ZrAl2 in P6/mmm; PET-OMAD-S (machine-learned potential); volume 17.7 Å³ per atom
orthorhombic ScPb2NbO6 in Pmm2, +0.8% uniaxial strain along [010]; MACE-MPA-0 (machine-learned potential); volume 14.5 Å³ per atom
orthorhombic ordered Zr0.25Ti0.75N in Cmmm, -1.6% biaxial strain in the (001) plane; DFT (PBE); volume 10.1 Å³ per atom
AuCu3-type ScIn3; DFT (PBEsol); volume 22.1 Å³ per atom [measured: volume = 22.18 Å³/atom (diffraction)]
rhombohedral Bi2FeAlO6 in R3, +0.8% biaxial strain in the (11-20) plane; DFT (PBE); volume 12.5 Å³ per atom
rhombohedral ordered In0.75Al0.25N in R3m, -1% biaxial strain in the (10-10) plane; DFT (PBEsol); volume 14.1 Å³ per atom
Mo2S2SeTe in P3m1; PBE+D3(BJ); volume 19.5 Å³ per atom
monoclinic ScCu2GaO4 in P2/m; vdW-DF-C09; volume 11.9 Å³ per atom
orthorhombic nickel germanide, -1.6% uniaxial strain along [100]; DFT (PBEsol); volume 13.0 Å³ per atom [measured: unstrained NiGe (Pnma): volume = 13.40 Å³/atom (diffraction)]
tetragonal ZrAu2 in I4/mmm; DFT (PBEsol); volume 18.2 Å³ per atom
rhombohedral PdCoSi4 in R-3m; DFT-LDA; volume 13.8 Å³ per atom
Hf4C3N in R-3m; DFT (PBE); volume 12.3 Å³ per atom
IrIn2 in Fddd, -0.8% biaxial strain in the (010) plane; DFT (PBE); volume 20.4 Å³ per atom
heazlewoodite-type trinickel diselenide, -1% biaxial strain in the (0001) plane; DFT (PBEsol); volume 14.3 Å³ per atom [measured: unstrained Ni3Se2 (R32): volume = 15.22 Å³/atom (diffraction)]
monoclinic Si2CGe in Cm, +2% biaxial strain in the (001) plane; CHGNet 0.3.0 (machine-learned potential); volume 15.1 Å³ per atom
cubic ordered Si0.5Ge0.5O2 in F-43m; MACE-MPA-0 (machine-learned potential); volume 19.2 Å³ per atom
monoclinic ordered NbWSe3.5Te0.5 in Cm, +3% biaxial strain in the (100) plane; DFT-LDA; volume 21.9 Å³ per atom
h-boron nitride in P6_3/mmc; vdW-DF-cx; volume 8.6 Å³ per atom [measured: volume = 9.04 Å³/atom (diffraction)]
trigonal GaCI in P-3m1; rev-vdW-DF2; volume 19.9 Å³ per atom
rock-salt BaS in Fm-3m, at 2 GPa; MACE-MPA-0 (machine-learned potential); volume 32.4 Å³ per atom [measured: BaS (Fm-3m) at ambient pressure: volume = 32.58 Å³/atom (diffraction)]
trigonal ordered In0.25Ga0.75Se in P3m1, -1.2% uniaxial strain along [11-20]; PBE+D3(BJ); volume 25.4 Å³ per atom
PtPdSi2 in P21/m, -0.5% uniaxial strain along [100]; PET-OMat-S (machine-learned potential); volume 15.2 Å³ per atom
MgZn3O4 in P3m1, -1.5% biaxial strain in the (0001) plane; rigid-ion Morse (force field); volume 11.6 Å³ per atom
monoclinic Ga5N2As3 in C2, -1% biaxial strain in the (100) plane; PET-OMat-S (machine-learned potential); volume 17.8 Å³ per atom